DFT results

CuPt-ordered InGaSb2(11-20) surface (R3m, #160), 9.1-Å-thick slab by r2SCAN => ionization potential (IP) 4.78 eV
α-GeSe (Pnma), sheet, 3 layers by LDA => ionization potential (IP) 4.45 eV [observed: GeSe (orthorhombic layered, Pnma): ionisation energy 5.48 eV (XPS)]